With PBEsol, we obtain for tetragonal NbTiSr2O6 [#87] a ΔEf of -3.2 eV atom⁻¹. Calculations on TiWO5 [Cc] with PBE yield a shortest W–X distance (X in the first shell) of 1.780 Å and a distance from W to its farthest first-shell neighbor of 2.166 Å. Calculations on NbWS4 [Cm] with GFN1-xTB (tight binding) yield a minimum optical phonon frequency ω_min at the Γ point (imaginary modes negative) of 108.8 1/cm. With PBE, we obtain for tetragonal In2AsP [#115] (uniaxial strain ∥ [001]: +2%) an average lateral strain of -0.666 %. Calculations on zinc-blende cadmium(II) telluride with HSE06@PBE yield a calculated Eg of 1.4 eV. Experimentally, CdTe (F-43m) has a band gap of 1.5 eV (bulk). With TPSS, we obtain for C40 vanadium disilicide a calculated Eg of 0.0 eV. Experiment gives it a band gap of 0 eV (a metal, no gap). Calculations on Pb2ZnReO6 [Fm-3m] with SevenNet-l3i5 (machine-learned potential) (remark: without LO-TO splitting) yield an ω_max(Γ) of 786 1/cm. With r2SCAN, we obtain for cubic K3SbS4 (potassium tetrathioantimonate) [#217] a volume per atom of 29 Å3/atom. As measured, K3SbS4 (Cmc21) has a volume of 29.12 Å³/atom (diffraction). With HSE06, we obtain for monoclinic TiZrCl8 [#3] a calculated lowest direct band-gap energy E_dir of 3.787 eV. With PBE, we obtain for zinc-blende cadmium(II) selenide a volume per atom of 30 Å3/atom. As measured, CdSe (P63mc) has a volume of 28.05 Å³/atom (diffraction). With r2SCAN, we obtain for orthorhombic Ti3ZrSi4 [#36] ((100)-plane biaxial strain: +3%, cell clamped out of plane) a density of states within about 0.4 eV of the Fermi energy of 0.402 states/eV per atom, an E_strained − E_unstrained of 28.70 meV per atom and an average in-plane stress (σxx + σyy)/2 (tensile > 0) of 9.146 GPa. Calculations on tetragonal TiZrBa2O6 [#123] ((001)-plane biaxial strain: +2.4%, cell clamped out of plane) with HSE06 (remark: doubtful: it includes the strain energy of another functional's geometry) yield an E_strained − E_unstrained of 13.41 meV per atom. With PBE+D3(BJ), we obtain for 1T-PtSe2 [P-3m1] a volume per atom of 20 Å3/atom. When it is measured, the volume is 20.18 Å³/atom (diffraction). Calculations on tetragonal CuPtTi2 [#123] with PET-OMat-S (machine-learned potential) (remark: without LO-TO splitting) yield an ω_max(Γ) of 278 1/cm. With r2SCAN, we obtain for hexagonal InAg4 [#187] ((0001) in-plane biaxial strain of +2.4%) a density of states within about 0.2 eV of the Fermi energy of 0.246 states/eV per atom. With LDA, we obtain for half-Heusler CoZrSb a calculated Eg of 1.1 eV. Calculations on orthorhombic Ga2InP3 [#36] (uniaxial strain ∥ [100]: -1%) with HSE06@PBE yield a calculated Eg of 1.8 eV. With PBEsol, we obtain for rhombohedral Cr6PSb5 [#155] a volumetric mass density of 7.274 g/cm3, a mean nearest-neighbour distance of 2.469 Å, an a of 6.614 Å, a unit-cell parameter c of 17.20 Å and an average Sb-site bond length (6 nearest neighbors) of 2.696 Å. Calculations on tetragonal ZnAgH2 [#123] with r2SCAN yield a ΔEf of 0.5 eV atom⁻¹. Calculations on monoclinic MnBaAsCl [#8] with LDA yield a calculated Eg of 0.3 eV. With PBE, we obtain for trigonal VZrPb2S6 [#164] a volumetric mass density of 5.064 g/cm3, a mean nearest-neighbour distance of 2.498 Å, an a of 6.873 Å, a unit-cell parameter c of 6.003 Å and an average Pb-site bond length (9 nearest neighbors) of 3.290 Å. Calculations on AlTaCl8 [P2] with PBE+D3(BJ) yield a calculated Eg of 2.7 eV. With r2SCAN, we obtain for AgSrLaTeO6 [F-43m] a volumetric mass density of 6.512 g/cm3, a mean nearest-neighbour distance of 2.147 Å, an a of 8.287 Å and an average Sr-site bond length (12 nearest neighbors) of 2.934 Å. With WC, we obtain for orthorhombic MnVHf [#74] a density of states within about 0.2 eV of the Fermi energy of 0.665 states/eV per atom. Calculations on Sr2CP2Cl2 [C2/m] (-1% biaxial strain in the (001) plane) with PBE yield a volume per atom of 27 Å3/atom. Calculations on wurtzite InP [P63mc] with PBE yield a volume per atom of 26 Å3/atom. When InP (F-43m) is measured, the volume is 25.03 Å³/atom (diffraction). With PBEsol, we obtain for an atomically thin sheet of Sn3CuO4 (+6% in-plane uniaxial strain perpendicular to the shortest lattice vector) a net spin moment of 0.1 μB/atom. With PBEsol, we obtain for In3AlP4 [R3m] a volume per atom of 24 Å3/atom. With PBE, we obtain for trigonal ZnCdSSe [#156] a ΔEf of -0.6 eV atom⁻¹. With HSE06@PBE, we obtain for MgHgSe2 [P3m1] a calculated lowest direct band-gap energy E_dir of 0.977 eV. With r2SCAN, we obtain for CuAu-ordered AlGaN2 a ΔEf of -1.1 eV atom⁻¹. With PBEsol0, we obtain for monoclinic CuAsCl4 [#12] a calculated Eg of 2.4 eV.